Calculated properties

[vdW-DF3-opt2] α-Sn: computed band gap E_g = 0.00 eV; vs measured: band gap = 0 eV (at an unstated temperature)
[revPBE] pyrite CoS2: m_spin(Co) = 0.93 Bohr magnetons; vs measured: ordered moment = 0.85 μB (for Co, neutron diffraction)
[RPBE] CuSiO3·H2O dioptase: incompressibility = 80 GPa
[HSE] K3B6O10Br (R3m, #160): length of lattice vector a = 10.101 Å, lattice parameter c = 8.979 Å; vs measured: a = 10.115, c = 8.859 Å (293 K, diffraction)
[DFT-LDA] Ti2CS MAX phase: incompressibility = 209 GPa; vs measured: bulk modulus = 191 GPa (powder, 298 K, high-pressure XRD)
[MS2] Cr5Ge3 (I4/mcm, #140): m_spin(Cr) = 2.51 Bohr magnetons
[r²SCAN] C15 TaV2: length of lattice vector a = 7.099 Å; vs measured: a = 7.16 Å (MgCu2 type, neutron diffraction)
[LAK] B1 TiC: volume per atom = 10.3 Å3/atom; vs measured: volume = 10.13 Å³/atom (diffraction)
[HSE] rock-salt CoO: computed band gap E_g = 3.52 eV
[BEEF-vdW] MoSi2-type Hf2Cu: formation enthalpy = -0.16 eV atom⁻¹
[r2SCANh] Ca2Fe2O5 (Pnma, #62): volume per atom = 12.3 Å3/atom; vs measured: volume = 12.40 Å³/atom (diffraction)
[r²SCAN] CeB4 (P4/mbm, #127): E_coh = 6.40 eV atom⁻¹
[GGA-PBEsol] Na2ZnGe2Se6 (I4/mcm, #140): volume per atom = 25.3 Å3/atom; vs measured: volume = 25.62 Å³/atom (293 K, diffraction)
[GGA-PBEsol] Heusler Pd2ZrSn: volume per atom = 17.5 Å3/atom
[r2SCAN with independent particles and HSE06's gap, at 589 nm] scheelite-type SrMoO4 (I41/a), on the r2SCAN structure: real part of the refractive index = 2.02, birefringence δ = 0.0472; vs measured: refractive index = 1.91 (at 589 nm)
[r2SCANh] SrMn2As2 (P-3m1, #164) (remark: in its own antiferromagnetic order): net magnetization = 0.00 μB/atom
[RPBE] Ni2VGa (Fm-3m, #225): length of lattice vector a = 5.853 Å; vs measured: a = 5.806 Å (diffraction)
[DFT-LDA] SmAlO3 (Pnma): clamped-ion dielectric permittivity ε(∞) = 4.42
[r2SCAN+rVV10] Ag2MoI4O14 (C2/c, #15): volume per atom = 14.2 Å3/atom; vs measured: volume = 14.80 Å³/atom (293 K, diffraction)
[r2SCANh] NaB15 (Imma, #74): computed band gap E_g = 0.41 eV
[rVV10] GdScS3 (Pnma, #62): volume per atom = 21.9 Å3/atom; vs measured: volume = 21.24 Å³/atom (diffraction)
[r2SCANh] NaCl-type SnTe: elastic constant C33 = 128 GPa, elastic constant C44 = 18.1 GPa, elastic constant C66 = 18.1 GPa; vs measured: C44 = 11.72 GPa (298 K)
[DFT-LDA] BeAl6O10 (P2_1/c, #14): length of lattice vector a = 8.855 Å, lattice parameter b = 13.718 Å, lattice parameter c = 9.486 Å, beta = 90.03 degrees
[HSEsol] CuCrO2 (R-3m, #166) (remark: in its own antiferromagnetic order): net magnetization = 0.00 μB/atom